Calculated properties

| crystal | space group | case | functional | calculated min. direct gap [eV] | expt. |
|---|---|---|---|---|---|
| yttrium indium aluminum oxide YIn₂AlO₆ | R3 | in the unit cell of ScIn₂AlO₆ | DFT (PBE) | 3.069 | - |
| TaSbO₅ | I4mm | - | PBE0 | 4.373 | - |
| ScYGa2O6 | R32 | at 4.5 GPa | DFT-LDA | 3.853 | - |
| bismuth oxyselenide (Bi₂O₂Se) | I4/mmm | biaxially strained by -0.8% in the (001) plane | HSE06@PBE | 2.258 | - |
| Au8O3S | P-42m | - | DFT-LDA | 0.382 | - |
| In4Te2SeS | P3m1 | -2% biaxial strain in the (0001) plane | DFT-LDA | 0.184 | - |
| cubic LAO | Pm3̄m | biaxially strained by -2.4% in the (111) plane | GW (G0W0 from PBE) | 4.857 | unstrained LaAlO3 (R-3c): band gap 5.6 eV (single crystal, optical measurement) |
| RbAuSe | Cmcm | - | DFT-LDA | 1.846 | - |